{"compound": "BiN3Pu4", "space_group": "Pm-3m, cubic", "method": "PET-OMat-S (machine-learned potential)", "vL (polycrystal) [km s⁻¹]": 3.616, "S-wave velocity of the polycrystalline material [km s⁻¹]": 2.095, "Debye temperature from elastic constants [K]": 253.4}
{"compound": "GeOTi3", "space_group": "Pm-3m, cubic", "method": "DFT-HSE06", "remark": "doubtful", "vL (polycrystal) [km s⁻¹]": 6.935, "S-wave velocity of the polycrystalline material [km s⁻¹]": 4.174, "Debye temperature from elastic constants [K]": 573.6}
{"compound": "Ir7Ru", "space_group": "Fm-3m, cubic", "method": "GFN1-xTB (tight binding)", "vL (polycrystal) [km s⁻¹]": 4.298, "S-wave velocity of the polycrystalline material [km s⁻¹]": 2.442, "Debye temperature from elastic constants [K]": 327.4}
{"compound": "BiInTi6", "space_group": "Pm-3, cubic", "method": "PET-MAD-S 1.6 (machine-learned potential)", "vL (polycrystal) [km s⁻¹]": 4.319, "S-wave velocity of the polycrystalline material [km s⁻¹]": 1.817, "Debye temperature from elastic constants [K]": 232.4}
{"compound": "BaO3Zr", "space_group": "Pm-3m, cubic", "system": "lattice parameters set to BaNpO3 values", "method": "SevenNet-l3i5 (machine-learned potential)", "vL (polycrystal) [km s⁻¹]": 5.818, "S-wave velocity of the polycrystalline material [km s⁻¹]": 3.505, "Debye temperature from elastic constants [K]": 445.6, "experimental value": "unstrained BaO3Zr (Pm-3m): Debye temperature = 544 K (from elastic constants, ultrasonic pulse echo)"}
{"compound": "AlCoRuV", "space_group": "P4mm, tetragonal", "system": "lattice parameters set to VRuCoGa values", "method": "DFT-PBEsol", "vL (polycrystal) [km s⁻¹]": 6.766, "S-wave velocity of the polycrystalline material [km s⁻¹]": 3.683, "Debye temperature from elastic constants [K]": 528.2}
{"compound": "Na3SbTe4", "space_group": "I-43m, cubic", "method": "DFT-PBEsol", "vL (polycrystal) [km s⁻¹]": 2.370, "S-wave velocity of the polycrystalline material [km s⁻¹]": 1.091, "Debye temperature from elastic constants [K]": 116.7}
{"compound": "Be4GeOs", "space_group": "F-43m, cubic", "system": "lattice parameters set to Be4FeGe values", "method": "DFT-r2SCAN", "vL (polycrystal) [km s⁻¹]": 6.725, "S-wave velocity of the polycrystalline material [km s⁻¹]": 3.460, "Debye temperature from elastic constants [K]": 560.7}
{"compound": "SrCaNI", "space_group": "P63mc", "method": "BEEF-vdW", "vL (polycrystal) [km s⁻¹]": 4.259, "S-wave velocity of the polycrystalline material [km s⁻¹]": 2.450, "Debye temperature from elastic constants [K]": 274.2}
{"compound": "LuRuZn4", "space_group": "F-43m", "method": "PET-OMAD-S (machine-learned potential)", "vL (polycrystal) [km s⁻¹]": 4.534, "S-wave velocity of the polycrystalline material [km s⁻¹]": 2.409, "Debye temperature from elastic constants [K]": 327.5}
{"compound": "Pt3Ni3Zn2", "space_group": "Pmmm", "method": "DFT-r2SCAN", "vL (polycrystal) [km s⁻¹]": 4.651, "S-wave velocity of the polycrystalline material [km s⁻¹]": 2.305, "Debye temperature from elastic constants [K]": 327.0}
{"compound": "Sr2WInO6", "space_group": "Fm-3m", "method": "DFT-PBEsol", "vL (polycrystal) [km s⁻¹]": 5.918, "S-wave velocity of the polycrystalline material [km s⁻¹]": 2.964, "Debye temperature from elastic constants [K]": 416.6}